ZnMoTeO6 (P21212): theory against experiment

Density: calculated: DFT (r2SCAN) 5.37 g/cm³; DFT-PBE 4.97 g/cm³; HSE06+D3 5.398 g/cm³; hybrid DFT (HSE06) 5.19 g/cm³; r²SCAN+D4 5.38 g/cm³; r²SCAN+rVV10 5.52 g/cm³ | measured: 5.3 g/cm³ (orthorhombic, directly measured, not from cell); 5.412 g/cm³ (orthorhombic, from X-ray cell)
Volume: calculated: r²SCAN+D4 12.97 Å³/atom; DFT-PBE 14.28 Å³/atom; hybrid DFT (HSE06) 13.69 Å³/atom; r²SCAN+D3(BJ) 12.92 Å³/atom; r²SCAN+rVV10 12.88 Å³/atom; DFT (r2SCAN) 13.22 Å³/atom; HSE06+D3 13.16 Å³/atom; PET-MAD-S 1.6+D3(BJ) (machine-learned potential) 12.88 Å³/atom; rVV10 13.48 Å³/atom | measured: 13.16 Å³/atom (293 K, diffraction)